First-principles data

Crystal  Symmetry  Case  Theory  Remark  Result  lab value
Y₂InSe(111) surface  Cmcm  -  r2SCAN+rVV10  -  surface energy σ 0.88 J m⁻²  -
SrMg₇Zn₂₄O₃₂  P1  -  r2SCANh  -  calculated VBM–CBM gap 2.74 eV  -
CdAlSbTe  R3m  -  HSE06  -  calculated direct band gap 1.68 eV; bandgap calculated with spin–orbit coupling (SOC) 1.42 eV  -
Ga₂Ti₅N₃  R3̄m  Cᵢ  r²SCAN  -  binding energy of an extra carbon atom to the host lattice -1.90 eV; volume change on inserting one C atom 6.9 Å3; change in total cell magnetisation on addition of one carbon atom 0.00 μB  -
Th2Ge  I4/mcm  (110) surface  r2SCAN+rVV10  -  surface energy σ 1.67 J m⁻²  -
Pb₃ZrTi₂O₉  Pmm2  Cu(Pb)  the study of a defect (r2SCAN, against HSE06's band edges)  -  defect formation energy at mid-gap under the most favorable growth conditions 0.97 eV  -
Zn₄Te₃Se  P4̄3m  -  a search for surface states (r2SCAN+rVV10)  -  calculated extent of unoccupied surface states into the band gap 0.00 eV; calculated band gap narrowing due to occupied surface states 0.00 eV; calculated total in-gap energy width of surface states 0.00 eV  -
KYP2O7  Cmcm  -  r²SCAN  -  position of the hole polaron level relative to the valence band edge 2.70 eV; STH binding energy 1.099 eV  -
MgHf3Pt2  Pmc21  -  r²SCAN  -  compression modulus 132 GPa  -
GdHgSn₂  P4/mmm  -  r²SCAN  -  elastic shear modulus 21 GPa; E 58 GPa  -
Y5CS4  I4/m  -  PBEsol  -  surface energy γ of the lowest-energy face in its most stable termination 0.74 J m⁻²; work function Φ for the most stable facet and termination 2.49 eV  -
V3C  Cmcm  -  r²SCAN  -  net spin moment 0.00 Bohr magnetons per atom  -
Fe₃Al₂Ge  P6₃/mmc  -  r²SCAN  -  crystallographic density Dx 6.23 g/cc; E_compound − E_competing phases 52 meV per atom; cohesive energy per atom 4.32 eV/atom; electronic density of states at the Fermi level N(EF) 0.33 per eV per atom  -
SrCaMgP₂  Cmc2₁  -  r²SCAN  -  compression modulus 49 GPa  -
MnRh₂Te₄  C2/m  -  r2SCAN+rVV10  -  formation energy per atom -0.38 eV/atom  -
HoNbGe(001) surface  P4/nmm  -  RPBE  -  adsorption energy of intact N₂ (RPBE) -0.64 eV  -
Pb₅(PO₄)₃F  P6₃/m  -  r²SCAN  -  net spin moment 0.00 Bohr magnetons per atom  -
Sc₂Ti₂O₇  C2/m  -  r2SCAN+rVV10  -  formation energy per atom -3.61 eV/atom  -
Ag₂CuPO₄  P1  -  HSE06  -  calculated VBM–CBM gap 1.63 eV  -
Cu₃TaTeSe₂S  Cm  -  HSE06+D3  -  calculated VBM–CBM gap 2.12 eV  -
MgHgSn2P4  I-4  (105) surface  r2SCAN+rVV10  may be polar  surface energy σ 0.90 J m⁻²  -
AgCr₂Te₄  Fd3̄m  -  r²SCAN  -  volume 27.1 Å3/atom  volume 26.25 Å³/atom (diffraction)
CdZn₄Se₅(1110) surface  I4̄m2  -  r2SCAN+rVV10  -  depth of the conduction band minimum below the vacuum level in semilocal DFT 4.25 eV; ionisation potential from a semi-local functional 5.90 eV  -
Hf₃ZnO(001) surface  Cmcm  -  r²SCAN  -  surface energy σ 2.04 J m⁻²  -
Pd₃Se(112) surface  Cmcm  -  the study of adsorption in HSE06 (starting from r2SCAN's structures)  -  E_ads(C) from HSE06 2.979 eV; energy of adsorption of CH₃ from the Heyd–Scuseria–Ernzerhof (HSE06) functional 1.17 eV; ΔE_ads(C) − ΔE_ads(CH₃) (HSE06) 1.81 eV  -
TaSi(011) surface  Immm  -  r²SCAN  -  surface energy σ 2.13 J m⁻²  -
benitoite-type BaSi₄O₉  -  -  a fit to the RPA's screening (on r2SCAN's bands)  -  inverse screening length 1.42 Å⁻¹  -
rhombohedral C60 polymer (carbon)  -  Co(C)  the study of a defect (r2SCAN+rVV10, along one configuration coordinate)  -  FWHM of the defect emission band at room temperature 0.13 eV  -
Y₃MoO₆  R3̄  -  HSE06  -  largest atomic magnetic moment 1.76 μB; magnetization 0.00 T; magnetic energy difference ΔE = E_other − EFM (lowest-energy other order) -2 meV per magnetic atom  -
Ag₂HgSiSe₄  I4̄  -  HSE06+D3  -  volume 24.8 Å3/atom  -
LiAg₅Cd₄(010) surface  P1̄  -  r²SCAN  -  surface energy σ 0.81 J m⁻²  -
Ti₄GaN₂  Cmcm  Hᵢ  r²SCAN  -  binding energy of an extra hydrogen atom to the host lattice 0.50 eV; volume change on inserting one H atom 1.7 Å3; change in total cell magnetisation on addition of one hydrogen atom 0.00 μB  -